Calculated properties

Q: What does rVV10 give for CdS in R3m, No. 160 ((0001) biaxial strain, ε∥ = +2.25%, ε⊥ = 0)?
A: The calculated minimum direct energy gap is 0.781 eV.
Experimentally, unstrained CdS (P63mc) has a band gap of 2.42 eV.